DFT results

AM05 predicts that 1T-PtTe2 has a density of states within about 0.4 eV of the Fermi level of 0.389 states/eV per atom. HSE06 predicts that intermetallic Mg4YAg (Pmma) has a density of states within about 0.4 eV of the Fermi level of 0.406 states/eV per atom. PBEsol gives a neutral Nb-on-W antisite in NbW2Mo5 (I4/mmm) (32-atom cell) a density of states within about 0.4 eV of the Fermi level of 0.491 states/eV per atom. r²SCAN+rVV10 gives intermetallic Fe3Co4 (I4/mmm) a density of states within about 0.4 eV of the Fermi level of 0.408 states/eV per atom, a spin polarisation near the Fermi level of -36.30 % and a largest spin moment on one atom of 3.073 μB. HISS predicts that intermetallic Sr3Ir4Sn4 (I-42m) has a density of states within about 0.4 eV of the Fermi level of 0.407 states/eV per atom. HSE03 gives a neutral Al antisite on the Nb site in L21 AlCo2Nb (32-atom cell) a density of states within about 0.4 eV of the Fermi level of 0.340 states/eV per atom, a spin polarisation near the Fermi level of 15.77 %, a net spin moment of the cell of 14.03 μB and a largest spin moment on one atom of 1.372 μB. MGGAC gives a neutral Te-site vacancy (site 3 of 3) in MoZrSeTe3 (P3m1) (24-atom cell) (remark: doubtful: the average over energy may be far from the value at the Fermi level itself, and can even change the other way) a density of states within about 0.4 eV of the Fermi level of 0.230 states/eV per atom. Measurements on Co2B (I4/mcm) find an ordered moment of 0.8 μB (tetragonal CuAl2-type, for Co). PBEsol predicts that cobalt boride (Co2B) (I4/mcm) has a density of states within about 0.4 eV of the Fermi level of 1.061 states/eV per atom, a spin polarisation near the Fermi level of -47.30 % and a largest spin moment on one atom of 0.950 μB.